Simulation summary

crystal & space group & expt. & method & remark & result \\
\hline
Cu$_{2}$P$_{2}$O$_{7}$ & Imm2 & - & DFT-r2SCAN & - & formation energy -1.77 eV/atom \\
RbKNaSb & F-43m & - & HSEsol & - & formation energy -0.47 eV/atom \\
CuSe$_{2}$Cl & P2$_{1}$/c & - & r2SCAN+D4 & - & density 4.52 g/cm³; energy above competing phases -28 meV/atom \\
CuB2O4 & I-42d, No. 122 & - & DFT-r2SCAN & - & largest atomic moment 0.70 μB; magnetisation 0.00 T; lead of parallel spins over the best other order -4 meV per magnetic atom \\
NbTbO$_{4}$ & I4$_{1}$/amd & - & DFT-r2SCAN & 4f moments left out & magnetic moment 0.00 μB/atom \\
HfScNaO$_{4}$ & Cmc2$_{1}$ & - & DFT-r2SCAN & - & magnetic moment 0.00 μB/atom \\
AlScBa$_{2}$Te$_{2}$Se$_{3}$ & Cmc2$_{1}$ & - & DFT-HSE06 & - & computed band gap 1.56 eV \\
ThCl$_{4}$ & I4$_{1}$/a & - & DFT-HSE06 & - & computed least direct gap 5.39 eV \\
AlNi$_{3}$RbO$_{8}$ & Cm & - & r2SCAN+rVV10 & - & formation energy -1.57 eV/atom \\
VLaO$_{2}$N & P2$_{1}$2$_{1}$2$_{1}$ & - & DFT-PBEsol & - & formation energy -2.50 eV/atom \\
BePdAs & F$\bar{4}$3m & - & DFT-r2SCAN & - & volume 15.3 Å³/atom \\
MnSO$_{4}$ & I$\bar{4}$ & MnSO4 (Cmcm): volume = 12.09 Å³/atom (diffraction) & r2SCAN+U & - & volume 17.4 Å³/atom \\
TcOsInO$_{6}$ & P$\bar{4}$2$_{1}$m & - & the learned potential PET-MAD, at its own relaxed structure and not DFT's & - & volume in a learned potential, at its own relaxed structure 11.37 Å³ per atom; formation energy in a learned potential, at its own relaxed structures -1.406 eV per atom; energy above rivals in a learned potential, at its own relaxed structures 84 meV per atom \\
RhTl$_{2}$NaF$_{6}$ & Fm$\bar{3}$m & - & DFT-r2SCAN & - & shear modulus 23 GPa; Young's modulus 60 GPa \\
VZnSiO$_{4}$ & Imma & - & r2SCAN+U & - & volume 9.8 Å³/atom \\
Ga$_{3}$Mn$_{2}$Li$_{3}$O$_{8}$ & Pm & - & r2SCAN+U & - & computed least direct gap 1.27 eV \\